DFT results

According to PBEsol+DMFT, CoZr4N5 [I4/m] (remark: not the ground state) has a largest paramagnetic-state d-shell local moment at long times of 1.875 Bohr magnetons and a max. instantaneous d moment of 1.967 Bohr magnetons. According to hybrid DFT (HSE06), Sc$_6$TeO$_{12}$ [#148] (at 12 GPa) has a dilatation ΔV/V of -5.760 %. At the rev-vdW-DF2 level, Ta$_6$Te$_3$S [#38] shows a computed band gap of 0.00 eV. According to DFT (r2SCAN), ZrAu$_3$ [#59] (ε$_{biax}$ = +3% in the (010) plane) has a lattice constant a of 4.986 angstrom, a b of 5.929 angstrom, a lattice parameter c of 5.063 angstrom, a calculated density of 15.14 g/cm3, a mean nearest-neighbor separation of 2.907 angstrom and a shortest Au nearest-neighbour distance of 2.903 angstrom. When ZrAu3 (Pmmn) is measured, a = 4.802 Å (polycrystal, X-ray Rietveld refinement, on the paper's own axes). According to SevenNet-0 (machine-learned potential), Mg$_2$AgGaTe$_3$Se [#8] has a formation enthalpy of -0.65 eV/atom. At the hybrid DFT (HSE06) level, Nb6GeSb [Pm-3] shows a density of states within about 0.2 eV of the Fermi energy of 0.885 states/eV per atom. At the DFT (r2SCAN) level, InAl$_4$P$_4$Sb [#160] (ε$_{biax}$ = +2% in the (0001) plane) shows a mean atomic volume of 23.8 Å^3/atom. According to BEEF-vdW, CdSn$_5$Te$_6$ [#12] (ε$_{biax}$ = +3% in the (001) plane) has a computed band gap of 0.00 eV. According to DFT (r2SCAN), Ca3Al3Sn2NbO14 [P321] has a formation enthalpy of -2.83 eV/atom. According to MACE-MPA-0 (machine-learned potential), KNaSrCaI$_6$ [#146] has a bulk elastic modulus of 14 GPa. According to PBEsol+DMFT, IrRu$_3$ [#221] has a largest paramagnetic-state d-shell local moment at long times of 0.116 Bohr magnetons, a max. instantaneous d moment of 1.587 Bohr magnetons and a mass enhancement m*/m of 1.173. According to DFT (PBEsol), BaIn$_4$Sb$_2$ [#12] (+0.75% shear deformation between [001] and [010]) has a mean nearest-neighbor separation of 2.981 angstrom, a shortest Ba nearest-neighbour distance of 3.569 angstrom and a longest Ba bond length in the first coordination shell of 4.191 angstrom.